V2Rb2O5 in C2/m, monoclinic by r²SCAN+rVV10 → largest atomic moment 0.67 μB, magnetisation 0.00 T, lead of parallel spins over the best other order -44 meV per magnetic atom
Cu2RbCsCl6 in P2/c, monoclinic by r²SCAN+rVV10 → largest atomic moment 0.58 μB, magnetisation 0.00 T, lead of parallel spins over the best other order -3 meV per magnetic atom
NaGdRe4O16·4H2O in P-4n2, tetragonal by r²SCAN+rVV10 (remark: the magnetic order is undecided) → largest atomic moment 6.89 μB, magnetisation 0.19 T
C15 Co2Y by DFT-PBE → largest atomic moment 1.18 μB, magnetisation 0.47 T, size of the spin polarisation at Fermi level 72 %, lead of parallel spins over the best other order 26 meV per magnetic atom; vs expt.: Co2Y (amorphous): saturation moment per atom 1.07 μB (approximate, moment per Co atom)
Mn2O4H in C2/m, monoclinic by r²SCAN+U → largest atomic moment 3.26 μB, magnetisation 0.00 T, lead of parallel spins over the best other order -27 meV per magnetic atom
2H-barium manganite in P6_3/mmc, hexagonal by DFT-r2SCAN → largest atomic moment 2.39 μB, magnetisation 0.00 T, lead of parallel spins over the best other order -160 meV per magnetic atom; vs expt.: ordered moment 1.31 μB (for Mn, 1.7 K, neutron powder diffraction)
LiMoF4 in P2/c by DFT-r2SCAN → largest atomic moment 1.15 μB, magnetisation 0.00 T
hedenbergite (FeCaSi2O6) by DFT-PBE → largest atomic moment 3.41 μB, magnetisation 0.00 T, lead of parallel spins over the best other order -3 meV per magnetic atom
OsLaSr2O6 in Pc, monoclinic by DFT-r2SCAN → largest atomic moment 1.39 μB, magnetisation 0.00 T, lead of parallel spins over the best other order -14.5 meV per magnetic atom
MnWB2 in Pmc2_1, orthorhombic by DFT-PBE → largest atomic moment 1.85 μB, magnetisation 0.00 T, size of the spin polarisation at Fermi level 0.0 %, lead of parallel spins over the best other order -4 meV per magnetic atom
RuTiO4 in I4_1md, tetragonal by r²SCAN+rVV10 → largest atomic moment 0.95 μB, magnetisation 0.00 T, size of the spin polarisation at Fermi level 0.0 %, lead of parallel spins over the best other order -128.6 meV per magnetic atom
Ga2Mn6LiGe4 in P6/mmm, hexagonal by DFT-PBE → largest atomic moment 2.24 μB, magnetisation 0.82 T, size of the spin polarisation at Fermi level 10 %, lead of parallel spins over the best other order 21 meV per magnetic atom
Sc3Cl4 in P2_1/m, monoclinic by DFT-r2SCAN (remark: the magnetic order is undecided) → largest atomic moment 0.27 μB, magnetisation 0.07 T, lead of parallel spins over the best other order 0.0 meV per magnetic atom
CrNaP2S6 in C2/c, monoclinic by r²SCAN+rVV10 → largest atomic moment 2.70 μB, magnetisation 0.00 T, lead of parallel spins over the best other order -33 meV per magnetic atom
GdC3 in Immm by DFT-r2SCAN (remark: the magnetic order is undecided) → largest atomic moment 6.91 μB, magnetisation 0.00 T, size of the spin polarisation at Fermi level 0.0 %, lead of parallel spins over the best other order -4 meV per magnetic atom
GaCo2Y2 in Immm, orthorhombic by DFT-r2SCAN → largest atomic moment 1.53 μB, magnetisation 0.29 T, size of the spin polarisation at Fermi level 21 %, lead of parallel spins over the best other order 36 meV per magnetic atom
ZrFeF6 in P-1, triclinic by r²SCAN+U → largest atomic moment 3.48 μB, magnetisation 0.00 T, lead of parallel spins over the best other order -1 meV per magnetic atom
V10K5O4F17 in Cmmm, orthorhombic by r²SCAN+U → largest atomic moment 2.25 μB, magnetisation 0.00 T
TcBaO3 in P6_3/mmc, hexagonal by DFT-r2SCAN → largest atomic moment 1.39 μB, magnetisation 0.00 T, lead of parallel spins over the best other order -129 meV per magnetic atom
Fe2ON in Cm, monoclinic by r²SCAN+rVV10 → largest atomic moment 3.25 μB, magnetisation 0.00 T, lead of parallel spins over the best other order -443.2 meV per magnetic atom
rhombohedral NiLaO3 by r²SCAN+U → largest atomic moment 1.19 μB, magnetisation 0.20 T, size of the spin polarisation at Fermi level 100 %, lead of parallel spins over the best other order 36 meV per magnetic atom
Be3Rh2Eu in P6/mmm, hexagonal by DFT-PBE → largest atomic moment 6.69 μB, magnetisation 0.96 T, size of the spin polarisation at Fermi level 66 %, lead of parallel spins over the best other order 5 meV per magnetic atom
PdNiCo2 in I-4, tetragonal by DFT-r2SCAN → largest atomic moment 2.08 μB, magnetisation 1.20 T, size of the spin polarisation at Fermi level 72 %, lead of parallel spins over the best other order 90 meV per magnetic atom
RhGdO3 in Cmcm, orthorhombic by DFT-r2SCAN (remark: the magnetic order is undecided) → largest atomic moment 6.84 μB, magnetisation 0.00 T, lead of parallel spins over the best other order 0.0 meV per magnetic atom
K2FeO3 in Pbcn by r²SCAN+U → largest atomic moment 3.12 μB, magnetisation 0.00 T, lead of parallel spins over the best other order -62 meV per magnetic atom
Na2MnF4 in Pbam by DFT-r2SCAN (remark: the magnetic order is undecided) → largest atomic moment 4.19 μB, magnetisation 0.00 T, lead of parallel spins over the best other order 0.0 meV per magnetic atom
Fe3CoPt2 in P4/mmm by DFT-PBE → largest atomic moment 3.02 μB, magnetisation 0.63 T, size of the spin polarisation at Fermi level 13 %, lead of parallel spins over the best other order -1 meV per magnetic atom
rock-salt europium telluride by r²SCAN+rVV10 → largest atomic moment 6.89 μB, magnetisation 1.18 T, size of the spin polarisation at Fermi level 99 %, lead of parallel spins over the best other order 11 meV per magnetic atom; vs expt.: ordered moment 6.94 μB (NaCl type, for Eu, extrapolated to 0 K)
K2NaOsO6 in Fmm2 by DFT-r2SCAN → largest atomic moment 0.79 μB, magnetisation 0.00 T, lead of parallel spins over the best other order -1.1 meV per magnetic atom
BaNi2S3 in Cmcm by DFT-r2SCAN (remark: the magnetic order is undecided) → largest atomic moment 0.27 μB, magnetisation 0.00 T, size of the spin polarisation at Fermi level 0.0 %, lead of parallel spins over the best other order -0.8 meV per magnetic atom
CrMnKTe2 in P4_2/mmc, tetragonal by r²SCAN+rVV10 → largest atomic moment 4.13 μB, magnetisation 0.00 T, lead of parallel spins over the best other order -459 meV per magnetic atom
Cr2AlCuSe4 in I-4, tetragonal by r²SCAN+rVV10 → largest atomic moment 3.54 μB, magnetisation 0.51 T, size of the spin polarisation at Fermi level 100 %, lead of parallel spins over the best other order 34 meV per magnetic atom